Relaxed structures from a DFT study of interstitial Ni in Sb2Se3 (Pnma)

They can include metastable forms and reference structures, such as a clean host or a free molecule. Learned potentials proposed many of the starting structures, and made any amorphous part.

A periodic cell (NiSb24Se36, charge +2), relaxed in r2SCAN+rVV10 with forces of up to 0.14 eV/Å left:
61
Lattice="0 0 -11.609 0 -11.9659 0 -12.0115 0 0" pbc="T T T"
Ni -8.322 -8.965 -11.565
Sb -4.218 -4.952 -11.191
Sb -4.202 -0.972 -11.205
Sb -4.268 -8.946 -11.087
Se -10.59 -9.034 -11.002
Se -10.438 -5.073 -10.97
Se -10.465 -1.041 -10.966
Se -6.707 -5.018 -10.221
Se -6.691 -0.942 -10.239
Se -6.679 -8.948 -9.929
Sb -11.669 -6.995 -9.575
Sb -11.608 -3.05 -9.605
Sb -11.67 -11.066 -9.546
Se -3.553 -2.975 -9.354
Se -3.518 -10.982 -9.325
Se -3.499 -6.934 -9.326
Se -9.503 -10.988 -8.028
Se -9.506 -7.013 -8.03
Se -9.47 -3.021 -8.022
Sb -5.722 -10.937 -7.757
Sb -5.703 -6.957 -7.768
Sb -5.687 -2.972 -7.694
Se -0.652 -8.986 -7.276
Se -0.643 -4.996 -7.281
Se -0.64 -1.018 -7.305
Se -4.516 -8.945 -6.45
Se -4.469 -4.904 -6.392
Se -4.481 -0.998 -6.403
Sb -10.29 -8.995 -6.217
Sb -10.283 -5.009 -6.224
Sb -10.287 -1.03 -6.225
Sb -1.751 -10.956 -5.366
Sb -1.744 -6.971 -5.363
Sb -1.736 -2.992 -5.318
Se -7.539 -10.983 -5.17
Se -7.537 -6.995 -5.182
Se -7.566 -2.986 -5.111
Se -11.395 -10.988 -4.299
Se -11.391 -6.999 -4.29
Se -11.361 -3.003 -4.285
Sb -6.258 -5.015 -3.91
Sb -6.243 -0.986 -3.913
Sb -6.398 -8.979 -3.773
Se -2.552 -8.978 -3.577
Se -2.5 -4.981 -3.535
Se -2.523 -1 -3.543
Se -8.697 -8.965 -2.299
Se -8.536 -4.983 -2.331
Se -8.521 -0.976 -2.316
Sb -0.402 -8.956 -1.994
Sb -0.357 -4.976 -1.938
Sb -0.385 -0.965 -1.945
Se -5.23 -10.945 -1.566
Se -5.245 -6.977 -1.584
Se -5.338 -2.983 -1.528
Sb -7.574 -11.201 -0.573
Se -1.578 -10.944 -0.596
Se -1.56 -6.952 -0.606
Sb -7.591 -6.73 -0.586
Se -1.544 -2.973 -0.582
Sb -7.732 -2.987 -0.498

A periodic cell (NiSb24Se36), relaxed in r2SCAN+rVV10 with forces of up to 0.12 eV/Å left:
61
Lattice="0 0 -11.609 0 -11.9659 0 -12.0115 0 0" pbc="T T T"
Ni -8.399 -8.986 -11.449
Sb -4.326 -8.959 -11.178
Sb -4.227 -4.963 -11.161
Sb -4.22 -0.985 -11.153
Se -10.636 -9.023 -10.989
Se -10.461 -5.044 -10.966
Se -10.463 -1.025 -10.954
Se -6.62 -4.949 -10.108
Se -6.616 -1.041 -10.093
Se -6.667 -8.966 -9.941
Sb -11.716 -6.971 -9.572
Sb -11.643 -3.031 -9.619
Sb -11.712 -11.065 -9.546
Se -3.471 -10.958 -9.36
Se -3.463 -6.971 -9.374
Se -3.386 -2.987 -9.356
Se -9.514 -10.984 -8.055
Se -9.521 -7 -8.062
Se -9.485 -3.01 -8.048
Sb -5.64 -10.941 -7.773
Sb -5.635 -6.954 -7.787
Sb -5.563 -2.958 -7.765
Se -0.651 -8.971 -7.287
Se -0.643 -4.974 -7.272
Se -0.641 -1.02 -7.287
Se -4.468 -8.942 -6.441
Se -4.4 -4.942 -6.412
Se -4.412 -0.964 -6.398
Sb -10.275 -8.996 -6.237
Sb -10.263 -5.004 -6.235
Sb -10.266 -1.02 -6.231
Sb -1.756 -10.958 -5.356
Sb -1.749 -6.948 -5.351
Se -7.492 -3.039 -5.276
Sb -1.739 -2.977 -5.331
Se -7.552 -10.993 -5.18
Se -7.541 -7.023 -5.193
Se -11.371 -10.966 -4.321
Se -11.371 -6.998 -4.307
Se -11.35 -2.997 -4.305
Sb -6.316 -5.022 -3.916
Sb -6.343 -1.024 -3.901
Sb -6.476 -8.999 -3.684
Se -2.535 -8.969 -3.571
Se -2.487 -4.968 -3.524
Se -2.503 -0.985 -3.533
Se -8.567 -4.915 -2.404
Se -8.584 -1.065 -2.384
Se -8.71 -8.963 -2.246
Sb -0.368 -8.937 -2.004
Sb -0.309 -4.953 -1.965
Sb -0.336 -0.945 -1.963
Se -5.356 -10.99 -1.506
Se -5.36 -6.966 -1.516
Se -5.333 -2.988 -1.541
Se -1.558 -10.935 -0.63
Se -1.536 -6.931 -0.641
Sb -7.737 -3.006 -0.564
Se -1.507 -2.95 -0.624
Sb -7.753 -6.725 -0.471
Sb -7.737 -11.251 -0.443

A periodic cell (NiSb24Se36), relaxed in r2SCAN+rVV10 with forces of up to 0.13 eV/Å left:
61
Lattice="0 0 -11.609 0 -11.9659 0 -12.0115 0 0" pbc="T T T"
Sb -4.302 -8.914 -11.238
Sb -4.281 -4.957 -11.234
Sb -4.277 -0.946 -11.215
Se -10.494 -9.048 -10.96
Se -10.506 -1.061 -10.983
Se -10.512 -5.116 -10.921
Se -6.693 -8.974 -10.164
Se -6.668 -4.973 -10.177
Se -6.678 -0.985 -10.172
Sb -11.749 -11.053 -9.642
Sb -11.756 -7.11 -9.535
Sb -11.748 -2.988 -9.533
Se -3.49 -10.954 -9.405
Se -3.52 -6.959 -9.402
Se -3.481 -2.98 -9.412
Se -9.519 -11.037 -8.124
Se -9.533 -7.041 -8.105
Se -9.514 -3.067 -8.124
Sb -5.708 -6.953 -7.85
Sb -5.667 -2.931 -7.856
Sb -5.656 -10.931 -7.847
Se -0.666 -9.062 -7.364
Se -0.67 -5.023 -7.36
Se -0.65 -1.067 -7.407
Se -4.5 -8.924 -6.479
Se -4.53 -4.942 -6.489
Se -4.489 -0.953 -6.474
Sb -10.28 -9.132 -6.331
Sb -10.295 -5.035 -6.289
Sb -10.304 -1.061 -6.286
Sb -1.798 -6.994 -5.415
Sb -1.778 -10.988 -5.304
Se -7.59 -7.012 -5.251
Sb -1.791 -3.067 -5.293
Se -7.581 -3.023 -5.253
Se -7.586 -10.994 -5.232
Se -11.353 -11.05 -4.409
Se -11.38 -7.017 -4.397
Se -11.37 -3.032 -4.388
Sb -6.362 -5.013 -3.965
Sb -6.41 -9 -3.879
Sb -6.414 -1.023 -3.868
Se -2.536 -5.072 -3.577
Se -2.45 -8.986 -3.536
Se -2.52 -1.037 -3.536
Ni -0.913 -6.556 -2.645
Se -8.593 -8.97 -2.309
Se -8.548 -4.997 -2.323
Se -8.596 -1 -2.31
Sb -0.363 -0.975 -1.875
Sb -0.224 -8.939 -1.818
Sb -11.735 -4.676 -1.721
Se -5.394 -10.962 -1.569
Se -5.383 -6.977 -1.551
Se -5.385 -2.983 -1.574
Se -1.61 -11.019 -0.596
Se -1.537 -3.003 -0.637
Sb -7.777 -10.969 -0.497
Se -1.628 -7.072 -0.524
Sb -7.777 -6.986 -0.502
Sb -7.762 -2.984 -0.508

A periodic cell (NiSb24Se36), relaxed in r2SCAN+rVV10 with forces of up to 0.12 eV/Å left:
61
Lattice="0 0 -11.609 0 -11.9659 0 -12.0115 0 0" pbc="T T T"
Sb -4.27 -8.963 -11.152
Sb -4.267 -0.973 -11.17
Se -10.58 -8.965 -11.095
Sb -4.228 -4.963 -11.141
Se -10.589 -1.071 -11.101
Se -10.468 -5.021 -11.003
Ni -9.872 -10.997 -10.279
Se -6.613 -4.976 -10.085
Se -6.623 -1.013 -10.07
Se -6.629 -8.946 -10.047
Sb -0.243 -11.02 -9.842
Sb -11.662 -6.995 -9.607
Sb -11.652 -3.046 -9.601
Se -3.513 -10.959 -9.327
Se -3.424 -6.959 -9.334
Se -3.42 -2.979 -9.337
Se -9.286 -10.998 -8.063
Se -9.466 -6.969 -8.086
Se -9.464 -3.034 -8.092
Sb -5.595 -6.949 -7.776
Sb -5.586 -2.955 -7.77
Sb -5.687 -10.931 -7.701
Se -0.565 -9.006 -7.408
Se -0.571 -0.987 -7.385
Se -0.606 -4.984 -7.268
Sb -10.191 -9.057 -6.361
Se -4.468 -8.934 -6.384
Se -4.454 -4.947 -6.38
Se -4.463 -0.957 -6.377
Sb -10.19 -0.99 -6.35
Sb -10.23 -5.033 -6.236
Sb -1.703 -10.945 -5.405
Sb -1.715 -6.936 -5.368
Sb -1.696 -2.982 -5.383
Se -7.512 -10.994 -5.125
Se -7.559 -7.021 -5.129
Se -7.555 -3.001 -5.134
Se -11.324 -10.964 -4.38
Se -11.344 -7.005 -4.322
Se -11.341 -2.965 -4.296
Sb -6.388 -5.015 -3.805
Sb -6.367 -1.022 -3.757
Sb -6.372 -9.002 -3.738
Se -2.483 -8.983 -3.594
Se -2.46 -4.973 -3.583
Se -2.489 -0.967 -3.606
Se -8.552 -9.001 -2.168
Se -8.544 -4.987 -2.21
Se -8.552 -0.974 -2.178
Sb -0.294 -8.888 -2.066
Sb -0.296 -0.989 -2.094
Sb -0.274 -4.942 -1.989
Se -5.367 -6.972 -1.461
Se -5.362 -2.988 -1.461
Se -5.37 -10.957 -1.435
Se -1.568 -10.922 -0.734
Se -1.51 -6.937 -0.683
Se -1.507 -2.948 -0.698
Sb -7.746 -6.982 -0.387
Sb -7.747 -3.019 -0.391
Sb -7.827 -10.996 -0.346

A periodic cell (NiSb24Se36, charge +1, atomic moments summing to 0.8 μB), relaxed in r2SCAN+rVV10:
61
Lattice="0 0 -11.609 0 -11.9659 0 -12.0115 0 0" pbc="T T T"
Sb -4.226 -4.968 -11.188
Se -10.468 -9.008 -11.059
Sb -4.216 -8.985 -11.129
Se -10.474 -1.046 -11.054
Sb -4.216 -0.963 -11.101
Se -10.476 -5.026 -11.042
Se -6.611 -9.004 -10.094
Se -6.617 -4.989 -10.139
Se -6.617 -0.976 -10.088
Sb -11.686 -11.006 -9.735
Sb -11.642 -7.016 -9.687
Sb -11.648 -3.025 -9.68
Se -3.235 -10.957 -9.419
Se -3.441 -6.969 -9.376
Se -3.447 -2.996 -9.373
Se -9.53 -10.99 -8.107
Se -9.489 -7.004 -8.106
Se -9.486 -3.01 -8.111
Sb -5.672 -6.9 -7.897
Sb -5.68 -3.003 -7.878
Sb -6.235 -10.934 -7.515
Se -0.612 -4.993 -7.36
Se -0.622 -0.993 -7.357
Se -0.614 -8.984 -7.345
Ni -3.771 -10.953 -7.189
Se -4.483 -4.952 -6.491
Se -4.571 -8.922 -6.446
Se -4.527 -1.021 -6.435
Sb -10.252 -8.983 -6.282
Sb -10.246 -5.007 -6.291
Sb -10.261 -1.036 -6.293
Sb -1.736 -6.955 -5.454
Sb -1.732 -10.95 -5.427
Sb -1.736 -2.995 -5.446
Se -7.499 -7.034 -5.196
Se -7.509 -3.021 -5.198
Se -7.555 -11.019 -5.081
Se -11.354 -10.979 -4.366
Se -11.367 -6.983 -4.397
Se -11.37 -3.002 -4.384
Sb -6.337 -5.027 -3.877
Sb -6.332 -8.951 -3.684
Se -2.507 -8.967 -3.652
Sb -6.341 -1.105 -3.7
Se -2.513 -4.98 -3.635
Se -2.511 -0.99 -3.65
Se -8.524 -5.004 -2.287
Se -8.548 -1.007 -2.251
Se -8.546 -8.992 -2.244
Sb -0.344 -8.935 -2.062
Sb -0.351 -0.976 -2.074
Sb -0.372 -4.958 -2.035
Se -5.365 -10.978 -1.51
Se -5.359 -7.009 -1.538
Se -5.36 -2.987 -1.516
Se -1.515 -10.931 -0.728
Se -1.557 -6.954 -0.696
Se -1.556 -2.955 -0.702
Sb -7.747 -6.995 -0.475
Sb -7.758 -3.025 -0.487
Sb -7.717 -10.987 -0.393

A periodic cell (NiSb24Se36), relaxed in r2SCAN+rVV10:
61
Lattice="0 0 -11.609 0 -11.9659 0 -12.0115 0 0" pbc="T T T"
Sb -4.27 -8.987 -11.098
Sb -4.271 -4.967 -11.15
Sb -4.248 -0.947 -11.106
Se -10.494 -8.993 -11.033
Se -10.484 -5.027 -10.99
Se -10.502 -1.057 -11.032
Se -6.664 -4.982 -10.127
Se -6.693 -8.88 -10.019
Se -6.657 -1.105 -10.005
Sb -11.664 -10.999 -9.697
Sb -11.673 -7.014 -9.624
Sb -11.68 -3.024 -9.636
Ni -7.421 -10.996 -9.383
Se -3.478 -10.955 -9.317
Se -3.467 -6.956 -9.346
Se -3.464 -3 -9.343
Se -9.423 -10.982 -8.17
Se -9.479 -6.994 -8.089
Se -9.481 -3.018 -8.102
Sb -5.621 -6.922 -7.727
Sb -5.632 -2.985 -7.744
Sb -5.653 -10.942 -7.617
Se -0.579 -9.002 -7.327
Se -0.613 -4.989 -7.323
Se -0.578 -0.98 -7.336
Se -4.433 -8.844 -6.375
Se -4.423 -4.954 -6.367
Se -4.441 -1.047 -6.392
Sb -10.215 -8.95 -6.268
Sb -10.245 -5.005 -6.264
Sb -10.197 -1.054 -6.309
Sb -1.685 -10.963 -5.376
Sb -1.713 -6.987 -5.397
Sb -1.7 -2.977 -5.402
Se -7.522 -7.008 -5.163
Se -7.526 -3.018 -5.172
Se -7.523 -10.995 -5.15
Se -11.313 -6.992 -4.378
Se -11.312 -2.991 -4.377
Se -11.32 -10.978 -4.34
Sb -6.345 -8.989 -3.779
Sb -6.327 -5.012 -3.831
Sb -6.363 -1.03 -3.786
Se -2.474 -8.963 -3.589
Se -2.449 -4.98 -3.609
Se -2.48 -1.001 -3.595
Se -8.554 -8.95 -2.28
Se -8.548 -4.986 -2.295
Se -8.564 -1.022 -2.274
Sb -0.321 -8.94 -2.003
Sb -0.323 -4.96 -1.972
Sb -0.326 -0.97 -2.011
Se -5.385 -6.988 -1.497
Se -5.38 -2.972 -1.489
Se -5.44 -10.969 -1.397
Se -1.53 -10.932 -0.674
Se -1.548 -6.939 -0.661
Se -1.545 -2.966 -0.663
Sb -7.781 -6.949 -0.484
Sb -7.783 -3.026 -0.489
Sb -7.871 -10.962 -0.419

A periodic cell (NiSb24Se36, charge +3, net moment 1 μB), relaxed in HSE06:
61
Lattice="0 0 -11.609 0 -11.9659 0 -12.0115 0 0" pbc="T T T"
Se -11.144 -9.044 -11.083
Sb -4.331 -8.936 -11.125
Sb -4.309 -4.963 -11.122
Sb -4.319 -0.931 -11.123
Se -10.59 -5.005 -10.883
Se -10.58 -1.086 -10.899
Se -6.641 -8.949 -9.993
Se -6.672 -4.965 -10.019
Se -6.68 -0.969 -10.016
Sb -11.869 -3.041 -9.725
Sb -11.983 -6.961 -9.562
Sb -11.953 -11.111 -9.528
Se -3.483 -10.938 -9.322
Se -3.494 -6.963 -9.315
Se -3.518 -2.966 -9.342
Se -9.564 -7.078 -8.373
Se -9.559 -11 -8.326
Se -9.574 -3.033 -8.195
Sb -5.586 -10.963 -7.723
Sb -5.597 -6.896 -7.717
Sb -5.536 -2.945 -7.627
Se -0.621 -9.026 -7.321
Se -0.636 -5.113 -7.219
Se -0.637 -0.945 -7.158
Sb -10.153 -9.031 -6.681
Sb -10.198 -4.965 -6.477
Sb -10.186 -1.181 -6.395
Se -4.479 -8.92 -6.293
Se -4.428 -4.943 -6.322
Se -4.414 -0.934 -6.325
Sb -1.639 -3.044 -5.377
Se -7.58 -11.024 -5.208
Se -7.593 -6.976 -5.181
Sb -1.636 -10.997 -5.111
Se -7.535 -2.994 -5.096
Sb -1.687 -7.061 -5.029
Se -11.193 -3.061 -4.505
Se -11.157 -11.079 -4.259
Se -11.183 -6.924 -4.302
Sb -6.341 -8.995 -4.102
Sb -6.441 -5.011 -3.726
Sb -6.424 -0.988 -3.733
Se -2.362 -4.969 -3.498
Se -2.355 -1.101 -3.54
Se -2.236 -9.027 -3.154
Sb -10.999 -8.983 -2.787
Se -8.524 -8.97 -2.178
Se -8.561 -4.983 -2.118
Se -8.553 -0.972 -2.127
Sb -0.251 -4.963 -1.803
Sb -0.27 -1.048 -1.822
Se -5.476 -10.926 -1.354
Se -5.462 -6.977 -1.364
Se -5.407 -2.975 -1.437
Ni -0.898 -9.004 -1.122
Se -1.566 -3.003 -0.589
Se -1.632 -11.206 -0.54
Se -1.591 -6.778 -0.541
Sb -7.789 -2.976 -0.449
Sb -7.743 -11.093 -0.158
Sb -7.717 -6.828 -0.146

A periodic cell (NiSb24Se36, charge +2), relaxed in HSE06 with forces of up to 0.10 eV/Å left:
61
Lattice="0 0 -11.609 0 -11.9659 0 -12.0115 0 0" pbc="T T T"
Se -11.217 -9.036 -11.106
Sb -4.312 -8.943 -11.129
Sb -4.298 -4.978 -11.13
Sb -4.304 -0.934 -11.13
Se -10.589 -4.999 -10.889
Se -10.579 -1.078 -10.907
Se -6.635 -8.958 -10.011
Se -6.669 -4.976 -10.038
Se -6.676 -0.975 -10.041
Sb -11.855 -3.036 -9.707
Sb -11.985 -6.962 -9.573
Sb -11.954 -11.109 -9.536
Se -3.489 -10.947 -9.334
Se -3.493 -6.966 -9.325
Se -3.518 -2.974 -9.344
Se -9.572 -7.062 -8.361
Se -9.564 -10.996 -8.329
Se -9.559 -3.029 -8.188
Sb -5.587 -10.957 -7.721
Sb -5.59 -6.917 -7.714
Sb -5.54 -2.951 -7.643
Se -0.618 -9.02 -7.311
Se -0.647 -5.097 -7.209
Se -0.648 -0.948 -7.161
Sb -10.153 -9.028 -6.676
Sb -10.209 -4.962 -6.459
Sb -10.203 -1.179 -6.388
Se -4.465 -8.934 -6.315
Se -4.432 -4.948 -6.334
Se -4.423 -0.947 -6.339
Sb -1.617 -3.034 -5.4
Se -7.565 -11.019 -5.189
Se -7.574 -6.986 -5.171
Sb -1.638 -10.958 -5.072
Se -7.537 -3.003 -5.104
Sb -1.676 -7.064 -5.006
Se -11.185 -3.052 -4.501
Se -11.159 -11.077 -4.296
Se -11.176 -6.913 -4.328
Sb -6.356 -8.999 -4.023
Sb -6.435 -5.013 -3.727
Sb -6.422 -1.003 -3.739
Se -2.366 -4.965 -3.496
Se -2.362 -1.089 -3.538
Se -2.239 -9.013 -3.117
Sb -11.024 -8.983 -2.746
Se -8.474 -8.973 -2.172
Se -8.559 -4.991 -2.128
Se -8.551 -0.979 -2.138
Sb -0.273 -4.979 -1.795
Sb -0.295 -1.018 -1.82
Se -5.457 -10.941 -1.362
Se -5.447 -6.976 -1.372
Se -5.406 -2.986 -1.443
Ni -0.932 -9.001 -1.095
Se -1.557 -2.995 -0.585
Se -1.629 -11.173 -0.532
Se -1.597 -6.794 -0.521
Sb -7.785 -2.983 -0.448
Sb -7.74 -11.085 -0.185
Sb -7.717 -6.848 -0.17

A periodic cell (NiSb24Se36, charge +1, net moment 1 μB), relaxed in HSE06 with forces of up to 0.14 eV/Å left:
61
Lattice="0 0 -11.609 0 -11.9659 0 -12.0115 0 0" pbc="T T T"
Sb -4.316 -4.97 -11.167
Sb -4.316 -8.971 -11.099
Sb -4.306 -0.969 -11.098
Se -10.513 -8.997 -11.02
Se -10.515 -5.019 -10.988
Se -10.519 -1.039 -11.022
Se -6.688 -4.987 -10.133
Se -6.68 -8.813 -10.043
Se -6.671 -1.156 -10.05
Sb -11.662 -10.997 -9.692
Sb -11.652 -7.016 -9.628
Sb -11.657 -3.012 -9.635
Ni -7.493 -10.977 -9.388
Se -3.502 -6.944 -9.363
Se -3.503 -3.011 -9.363
Se -3.496 -10.958 -9.348
Se -9.536 -10.978 -8.105
Se -9.509 -6.995 -8.075
Se -9.518 -3.002 -8.076
Sb -5.618 -6.919 -7.777
Sb -5.619 -2.992 -7.773
Sb -5.537 -10.938 -7.615
Se -0.589 -8.978 -7.321
Se -0.6 -4.976 -7.325
Se -0.584 -0.987 -7.329
Se -4.447 -8.902 -6.397
Se -4.467 -4.953 -6.376
Se -4.444 -0.998 -6.397
Sb -10.26 -5.007 -6.282
Sb -10.257 -1.068 -6.263
Sb -10.27 -8.929 -6.242
Sb -1.675 -10.949 -5.387
Sb -1.699 -6.951 -5.406
Sb -1.69 -2.97 -5.41
Se -7.479 -11.001 -5.18
Se -7.542 -7.024 -5.128
Se -7.545 -3.015 -5.127
Se -11.338 -6.985 -4.389
Se -11.333 -2.99 -4.39
Se -11.349 -10.961 -4.331
Sb -6.38 -8.993 -3.789
Sb -6.376 -5.018 -3.799
Sb -6.383 -1.038 -3.793
Se -2.461 -8.948 -3.627
Se -2.438 -4.965 -3.635
Se -2.473 -0.989 -3.625
Se -8.563 -9.009 -2.259
Se -8.558 -4.999 -2.259
Se -8.566 -0.985 -2.26
Sb -0.378 -8.933 -2.001
Sb -0.383 -4.948 -1.953
Sb -0.381 -0.962 -2.015
Se -5.432 -6.993 -1.463
Se -5.428 -2.98 -1.459
Se -5.389 -10.967 -1.427
Se -1.557 -10.925 -0.698
Se -1.569 -6.93 -0.669
Se -1.568 -2.954 -0.672
Sb -7.81 -10.991 -0.595
Sb -7.803 -6.955 -0.459
Sb -7.8 -3.065 -0.456

A periodic cell (NiSb24Se36), relaxed in HSE06 with forces of up to 0.15 eV/Å left:
61
Lattice="0 0 -11.609 0 -11.9659 0 -12.0115 0 0" pbc="T T T"
Sb -4.33 -8.967 -11.195
Sb -4.298 -4.989 -11.219
Sb -4.312 -0.989 -11.215
Se -10.516 -9.003 -10.93
Se -10.524 -5.009 -10.945
Se -10.517 -1.025 -10.949
Se -6.679 -5.017 -10.182
Se -6.679 -0.983 -10.183
Se -6.667 -8.983 -10.143
Sb -11.645 -11.002 -9.562
Sb -11.655 -6.994 -9.556
Sb -11.689 -3.013 -9.609
Se -3.521 -10.976 -9.434
Se -3.524 -6.968 -9.429
Se -3.541 -2.997 -9.438
Se -9.521 -2.997 -8.063
Se -9.497 -11.003 -8.035
Se -9.494 -6.959 -8.043
Sb -5.619 -10.942 -7.822
Sb -5.625 -6.951 -7.816
Sb -5.618 -2.964 -7.791
Se -0.609 -4.998 -7.267
Se -0.613 -0.969 -7.253
Se -0.551 -8.974 -7.174
Se -4.476 -8.945 -6.475
Se -4.461 -4.949 -6.472
Se -4.462 -0.978 -6.47
Sb -10.247 -4.952 -6.277
Sb -10.247 -1.036 -6.275
Sb -10.161 -8.967 -6.21
Sb -1.715 -2.97 -5.358
Sb -1.73 -10.905 -5.303
Sb -1.711 -6.995 -5.302
Se -7.507 -11.023 -5.233
Se -7.515 -7.001 -5.222
Se -7.535 -3.029 -5.185
Se -11.36 -2.993 -4.351
Se -11.338 -6.885 -4.251
Se -11.372 -11.08 -4.23
Sb -6.42 -9.01 -3.877
Sb -6.41 -5.02 -3.819
Sb -6.405 -1.031 -3.825
Ni -10.623 -9.002 -3.604
Se -2.477 -4.96 -3.583
Se -2.479 -0.999 -3.578
Se -2.478 -8.951 -3.537
Se -8.615 -8.989 -2.349
Se -8.546 -4.994 -2.253
Se -8.547 -1.02 -2.264
Sb -0.376 -0.988 -1.961
Sb -0.388 -4.927 -1.937
Sb -0.367 -8.935 -1.834
Se -5.453 -10.961 -1.522
Se -5.452 -7.004 -1.523
Se -5.426 -3 -1.525
Se -1.55 -11.005 -0.621
Se -1.573 -6.846 -0.584
Se -1.571 -2.96 -0.6
Sb -7.815 -11.015 -0.497
Sb -7.794 -6.967 -0.461
Sb -7.76 -3.012 -0.441

A periodic cell (NiSb24Se36, charge +4, net moment 2 μB), relaxed in HSE06:
61
Lattice="0 0 -11.609 0 -11.9659 0 -12.0115 0 0" pbc="T T T"
Se -11.168 -9.111 -11.094
Sb -4.363 -8.865 -11.13
Sb -4.321 -4.892 -11.112
Sb -4.348 -0.861 -11.116
Se -10.601 -5.058 -10.897
Se -10.592 -1.138 -10.897
Se -6.662 -8.875 -9.977
Se -6.681 -4.898 -10.007
Se -6.696 -0.902 -9.991
Sb -11.882 -3.093 -9.721
Sb -11.986 -7.018 -9.574
Sb -11.961 -11.144 -9.482
Se -3.485 -10.881 -9.335
Se -3.5 -6.899 -9.315
Se -3.528 -2.901 -9.347
Se -9.571 -7.122 -8.389
Se -9.572 -11.047 -8.337
Se -9.576 -3.1 -8.207
Sb -5.591 -10.91 -7.733
Sb -5.595 -6.82 -7.721
Sb -5.544 -2.87 -7.62
Se -0.626 -9.093 -7.376
Se -0.654 -5.168 -7.241
Se -0.634 -1.026 -7.16
Sb -10.161 -9.088 -6.687
Sb -10.191 -5.058 -6.514
Sb -10.179 -1.28 -6.37
Se -4.473 -8.856 -6.306
Se -4.435 -4.863 -6.312
Se -4.415 -0.86 -6.319
Sb -1.594 -3.153 -5.353
Se -7.592 -10.959 -5.222
Se -7.604 -6.922 -5.17
Sb -1.63 -11.099 -5.105
Se -7.541 -2.931 -5.101
Sb -1.692 -7.155 -4.991
Se -11.153 -3.138 -4.497
Se -11.142 -11.132 -4.269
Se -11.184 -6.987 -4.304
Sb -6.314 -8.94 -4.142
Sb -6.431 -0.922 -3.75
Sb -6.447 -4.95 -3.723
Se -2.358 -5.046 -3.491
Se -2.337 -1.173 -3.523
Se -2.251 -9.096 -3.152
Sb -10.988 -9.041 -2.784
Se -8.521 -8.935 -2.167
Se -8.569 -4.916 -2.114
Se -8.559 -0.904 -2.125
Sb -0.229 -5.044 -1.772
Sb -0.213 -1.127 -1.781
Se -5.475 -6.918 -1.369
Se -5.403 -2.912 -1.448
Se -5.496 -10.861 -1.343
Ni -0.915 -9.078 -1.134
Se -1.652 -11.293 -0.553
Se -1.563 -3.075 -0.606
Se -1.617 -6.853 -0.538
Sb -7.786 -2.904 -0.459
Sb -7.767 -11.019 -0.156
Sb -7.723 -6.755 -0.138

A periodic cell (NiSb24Se36, charge +2, net moment 2 μB), relaxed in HSE06:
61
Lattice="0 0 -11.609 0 -11.9659 0 -12.0115 0 0" pbc="T T T"
Sb -4.16 -4.943 -11.118
Sb -4.172 -1.003 -11.124
Se -10.432 -5.041 -10.954
Se -10.439 -1.012 -10.968
Se -10.4 -8.999 -10.846
Ni -2.545 -8.941 -10.602
Se -6.789 -8.972 -10.109
Se -6.545 -5.024 -10.128
Se -6.554 -0.959 -10.123
Sb -11.634 -11.017 -9.641
Sb -11.623 -6.98 -9.622
Sb -11.568 -3.02 -9.615
Se -3.427 -2.983 -9.361
Se -3.298 -10.976 -9.311
Se -3.269 -6.938 -9.294
Se -9.506 -11.008 -7.985
Se -9.497 -6.971 -7.976
Se -9.465 -3.003 -8.038
Sb -5.469 -10.913 -7.824
Sb -5.457 -6.983 -7.824
Sb -5.61 -2.965 -7.822
Se -0.62 -8.969 -7.245
Se -0.619 -4.906 -7.178
Se -0.634 -1.053 -7.199
Se -4.426 -8.948 -6.356
Se -4.457 -4.929 -6.431
Se -4.456 -0.997 -6.437
Sb -10.227 -5.059 -6.278
Sb -10.241 -0.967 -6.298
Sb -10.289 -9.003 -6.181
Sb -1.702 -6.975 -5.354
Sb -1.715 -10.922 -5.346
Sb -1.76 -2.962 -5.323
Se -7.531 -11.019 -5.219
Se -7.53 -6.992 -5.212
Se -7.54 -3.022 -5.195
Se -11.358 -10.991 -4.323
Se -11.35 -6.955 -4.321
Se -11.499 -2.969 -4.001
Sb -6.424 -9.004 -3.899
Sb -6.371 -4.995 -3.913
Sb -6.378 -1.041 -3.908
Se -2.42 -8.954 -3.534
Se -2.549 -5.029 -3.543
Se -2.551 -0.918 -3.536
Se -8.56 -8.987 -2.244
Se -8.469 -4.941 -2.239
Se -8.47 -1.056 -2.231
Sb -0.391 -4.896 -2.096
Sb -0.372 -1.057 -2.116
Sb -0.299 -8.949 -1.947
Se -5.442 -10.997 -1.512
Se -5.449 -6.958 -1.529
Se -5.273 -2.99 -1.437
Se -1.464 -2.961 -0.643
Sb -7.877 -11.051 -0.489
Se -1.513 -10.732 -0.463
Se -1.492 -7.124 -0.479
Sb -7.878 -6.94 -0.507
Sb -7.609 -3.019 -0.356
Sb -4.814 -8.974 -0.021
